| compound | symmetry | system | observed | theory | remark | result |
|---|---|---|---|---|---|---|
| Ti$_{2}$TaAl$_{5}$ | No. 123 | neutral antisite Ta on the Ti sublattice (next to 12 Al), 32-atom cell | - | PBEsol | - | average outward displacement of the defect's nearest neighbors 0.004 angstrom; max. displacement of host atoms 0.036 angstrom |
| MgAu$_{2}$PbSn$_{2}$ | No. 160 | Cd substitutional on Pb, 1 in 4 | - | PBEsol | - | lattice constant a 4.614 angstrom; c 23.26 angstrom; average distance from the dopant site to its 10 nearest neighbors 3.128 angstrom; change in cell volume per atom -1.891 % |
| MoPt$_{2}$Si$_{3}$ | No. 26 | Zn substitutional on Pt (5-fold site), 1 in 8 | - | PBEsol | doubtful: it includes the strain energy of another functional's geometry | substitution energy 2.03 eV |
| Hf$_{4}$AlN$_{3}$ | No. 194 | - | - | r2SCAN | - | DOS within ~0.4 eV of E$_{F}$ 0.231 states/eV per atom |
| BN (boron nitride) | No. 42 | - | BN (hexagonal (h-BN), P63/mmc): smallest direct gap = 6.45 eV (film, doped, 300 K, photocurrent excitation spectroscopy) | GLLB-SC | - | calculated lowest direct bandgap 7.237 eV |
| In$_{2}$Ga$_{2}$MgCdO$_{8}$ | No. 8 | - | - | HSE06@PBE | - | calculated band-gap energy 2.89 eV |
| BaSr$_{3}$Zr$_{2}$O$_{8}$ | No. 38 | - | - | r2SCAN | doubtful | electron effective mass 0.55 mₑ |
| Hf$_{2}$ZrS$_{4}$Te$_{2}$ | - | neutral Hf monovacancy in a sheet, 36-atom cell | - | PBEsol | - | calculated largest energy gap near the Fermi level 0.510 eV; calculated HOMO-LUMO gap 0.099 eV |
| TlAlPAs | No. 156 | - | - | PBEsol | - | volume per atom 24.8 Å^3/atom |
| PdNi | C2/m | - | - | LDA | - | net magnetization 0.52 μ_B/atom |
| ZnGeO$_{3}$ (zinc metagermanate) | No. 8 | - | - | PBEsol | - | formation energy -1.48 eV per atom |
| In2GaPAs2 | P3m1 | (11-20) surface, 4.2 Å film | - | HSE06 | - | conduction band minimum below the vacuum level 3.32 eV |